Simulation summary

[DFT-PBEsol] Sc2PdAg (Fm-3m): enthalpy of formation = -0.59 eV atom⁻¹
[r2SCAN+D3(BJ)] CuC2NH2Br (P-1), (010) plane strained biaxially by -2.4%: length of lattice vector a = 3.695 angstrom, b-axis length = 7.138 angstrom, unit cell dimension c = 7.549 angstrom, density = 3.320 g cm⁻³, mean NN distance = 1.444 angstrom, min. H–1NN distance = 1.082 angstrom [observed: CuC2NH2Br (P-1): a = 3.901, b = 6.928, c = 7.731 Å (120 K, X-ray diffraction, on the paper's own axes)]
[MS2] YZn4Ag (F-43m): enthalpy of formation = -0.22 eV atom⁻¹
[DFT (r2SCAN)] ordered Mg0.5Zn0.5S (Pna21), (001) plane strained biaxially by -0.5% (remark: without LO-TO splitting): maximum zone-center phonon frequency (no LO-TO splitting) = 366 cm-1
[DFT-PBEsol] ZrRhAuZn (I-4m2): average band velocity magnitude at EF = 1.903 10⁵ m/s, G_Hill = 44.07 GPa, Young's modulus E in the Hill approximation = 122.0 GPa, elastic constant C11 = 195.5 GPa, elastic constant C12 = 177.1 GPa, elastic constant C13 = 142.3 GPa
[DFT-PBEsol] ZrNbC2 (R-3m): phonon-limited basal-plane resistivity at 300 K = 20.07 μΩ-cm, phonon-limited resistivity along the c axis at 300 K = 17.24 μΩ-cm, e-ph coupling constant = 0.543, mean free path of electrons at 300 K = 5.983 nm [observed: Zr0.5Nb0.5C (alloy, Fm-3m): resistivity 68 μΩ cm (before irradiation)]
[hybrid DFT (HSE06)] ZnTe (P3m1): calculated Eg^dir = 2.177 eV [observed: ZnTe (F-43m): band gap 2.2 eV (approximate)]
[hybrid DFT (HSE06)] CdCN2 (R-3m): average volume per atom = 13.4 Å^3/atom [observed: volume 13.10 Å³/atom (diffraction)]
[PET-MAD-S 1.6 (machine-learned potential)] Ti3IrCuIn3 (P-6): average volume per atom = 17.5 Å^3/atom
[PBEsol+SOC] AlBPSb (P3m1): conduction-band effective mass = 0.26 m_0
[SCAN0] ordered In0.25Ga0.75N (P-4m2), [100] axis strained uniaxially by +1.5%: calculated energy band gap = 2.86 eV [observed: In0.25Ga0.75N (alloy, P63mc): band gap 2.55 eV (film, 105 nm, 295 K, optical transmission)]
[DFT (LDA)] CsCl-type CoSi, [001] axis strained uniaxially by -0.5%: near-Fermi-level density of states (DOS, window half-width ≈ 0.2 eV) = 0.883 states/eV per atom, average band velocity magnitude at EF = 2.615 10⁵ m/s, spin polarization near EF = -52.07 %, maximum atom-resolved spin moment = 0.463 μB, strain-induced change in total energy = -0.105 meV atom⁻¹, uniaxial normal stress (compression negative) = 0.225 GPa
[optB88-vdW] CsCl-type RhIn (Pm-3m) (remark: doubtful: the average over energy may be far from the value at the Fermi level itself, and can even change the other way): near-Fermi-level density of states (DOS, window half-width ≈ 0.2 eV) = 0.652 states/eV per atom
[PET-MAD-S 1.6 (machine-learned potential)] Sr3AsBr3 (Pm-3m), same cell size and shape as Sr3SbBr3 (remark: without LO-TO splitting): maximum zone-center phonon frequency (no LO-TO splitting) = 129 cm-1
[DFT (r2SCAN)] CaZrPbO5 (P-1), +2.4% uniaxial strain along [100], other dimensions held: lowest zone-centre optic mode frequency (negative when imaginary) = 50.10 cm-1, average ε∞ = 4.824, n_avg (long-wavelength limit, mean over directions) = 2.196
[vdW-DF2] SrMgO2 (R-3m): average volume per atom = 13.9 Å^3/atom
[DFT-PBEsol] RbBiSe2 (R-3m) (remark: without LO-TO splitting): maximum zone-center phonon frequency (no LO-TO splitting) = 155 cm-1
[DFT (r2SCAN)] Pb2CaSbBr2Cl (P4/mmm): enthalpy of formation = -1.16 eV atom⁻¹
[M06-SX] LiYAuTl (F-43m) (remark: doubtful: the gap is so narrow that the bands may be crossed or inverted): calculated energy band gap = 0.07 eV
[hybrid DFT (HSE06)] LaSc2LuO6 (P3m1), same cell size and shape as LaY2LuO6: calculated energy band gap = 4.84 eV
[N12-SX] C15 TaCr2: near-Fermi-level density of states (DOS, window half-width ≈ 0.2 eV) = 0.477 states/eV per atom
[evGW@r2SCAN] double perovskite MgLa2GeO6: calculated Eg^dir = 8.539 eV
[PET-OMat-S+D3(BJ) (machine-learned potential)] GaS (R-3m), [0001] axis strained uniaxially by -1%: Tr(κL)/3 at 300 K = 19.03 W/(m K), lattice contribution to the thermal conductivity normal to the c axis at 300 K = 26.73 W/(m K), κL,c(300 K) = 3.636 W/(m K), average lattice thermal conductivity of the isotopically pure crystal at 300 K = 19.88 W/(m K) [observed: unstrained GaS (P63/mmc): thermal conductivity 10 W/(m K) (single crystal, in the basal plane, 295 K, steady-state heat flow)]
[vdW-DF-C09] ordered Ga0.5Al0.5N (Pmmn), (100) plane strained biaxially by -1%: strain-induced change in total energy = 3.394 meV atom⁻¹, mean in-plane normal stress in the tension-positive convention = -6.091 GPa
[DFT-PBEsol] ordered GaP0.75As0.25 (P-43m), same cell size and shape as Ga4P3Sb: calculated Eg^dir = 0.935 eV
[HSEsol] Cu5Ge (R32) (remark: without LO-TO splitting): maximum zone-center phonon frequency (no LO-TO splitting) = 241 cm-1
[HSE06+D3] AuBr3 (P-1), at 1.5 GPa: calculated Eg^dir = 1.771 eV
[DFT (r2SCAN)] Al2PtPd (P4/mmm), same cell size and shape as Mg2PtPd: near-Fermi-level density of states (DOS, window half-width ≈ 0.2 eV) = 0.382 states/eV per atom, average band velocity magnitude at EF = 7.328 10⁵ m/s
[r2SCAN+D3(BJ)] As4SeS3Cl4 (Cm): reciprocal of the direction-averaged inverse hole effective mass = 1.730 m_0, highest Γ-point phonon frequency of the simulation cell = 375.3 cm-1
[DFT-PBEsol] Er2BiS2 (I4/mmm): spin polarization near EF = -71.61 %, maximum atom-resolved spin moment = 2.560 μB
[PET-OMAD-S (machine-learned potential)] Zn2SnSiAs4 (I-42m), (001) plane strained biaxially by -0.8% (remark: without LO-TO splitting): maximum zone-center phonon frequency (no LO-TO splitting) = 402 cm-1
[DFT (r2SCAN)] LaAuSO2 (P21): enthalpy of formation = -1.61 eV atom⁻¹